Simulation summary

| Formula | Space group | Case | Functional | Remark | Result | experimental value |
|---|---|---|---|---|---|---|
| C7H3ClN2O2 | P-1 | pressurized to 4.5 GPa | SevenNet-0+D3(BJ) (machine-learned potential) | - | volume per atom 9.7 Å³/atom | C7H3ClN2O2 (P-1) at ambient pressure: volume = 12.91 Å³/atom (294 K, diffraction) |
| InGaAlAs3 | I4mm | - | PET-MAD-S 1.6 (machine-learned potential) | - | bulk elastic modulus 71 GPa | - |
| rock-salt HgO | Fm-3m | started as rocksalt | MACE-MPA-0 (machine-learned potential) | - | volume per atom 15.0 Å³/atom | HgO (Imm2): volume = 16.13 Å³/atom (diffraction) |
| La2SSb2Sc4 | Cm | - | LDA | - | near-Fermi-level density of states (DOS, window half-width ≈ 0.2 eV) 1.041 states/eV per atom | - |
| Ni5Pt4 | I4/mmm | under biaxial strain of +1.6% in the (001) plane, other dimensions fixed | PBEsol+DMFT | - | calculated band gap 0.00 eV | - |
| CoRu3Sc2 | R-3m | - | PBEsol | - | magnetic moment 0.08 Bohr magnetons per atom | - |
| GaS2V | R-3m | - | mBEEF | - | near-Fermi-level density of states (DOS, window half-width ≈ 0.2 eV) 0.522 states/eV per atom; mean Fermi speed 4.462 10⁵ m/s | - |
| SnV | P6/mmm | - | r2SCAN | - | unit cell dimension a 5.439 angstrom; length of lattice vector c 4.623 angstrom; volumetric mass density 7.136 g cm⁻³; mean nearest-neighbour distance 2.744 angstrom; shortest V nearest-neighbour distance 2.720 angstrom; d_max from V to its first coordination shell 2.794 angstrom | - |
| Ca2GaNaO4 | I-42m | - | MACE-MPA-0 (machine-learned potential) | doubtful: it relaxed to a cell whose proportions differ from the given one's by over 8%; without LO-TO splitting | highest Γ-point phonon frequency 568 1/cm | - |
| BeGePSb | Cc | - | r2SCAN | - | volumetric mass density 4.621 g cm⁻³; mean nearest-neighbour distance 2.287 angstrom; unit cell dimension a 7.826 angstrom; unit cell dimension b 7.826 angstrom; length of lattice vector c 6.743 angstrom; β (conventional cell) 125.3 deg | - |
| ordered LaAgZn0.5Cd0.5 | P-3m1 | - | r2SCAN | - | near-Fermi-level density of states (DOS, window half-width ≈ 0.4 eV) 0.714 states/eV per atom | - |
| As2BiNi2Sb | P2_1 | - | PET-OMat-S (machine-learned potential) | - | lowest zone-centre optic mode frequency (negative when imaginary) 60.35 1/cm | - |
| Zn2SbTi3O8 | R-3m | - | LDA | - | calculated band gap 0.00 eV | - |
| Cl3CoLi | Cmc2_1 | ferromagnetic order | PBE0 | - | maximum atom-resolved spin moment 2.541 μB | - |
| SiCl3At | Pmn21 | on the lattice of SiBr3At | DD-r²SCANH | - | calculated minimum direct band gap 6.963 eV | - |
| Au3Mo2Pd3 | Pmmn | - | r2SCAN | doubtful | magnetic moment 0.09 Bohr magnetons per atom | - |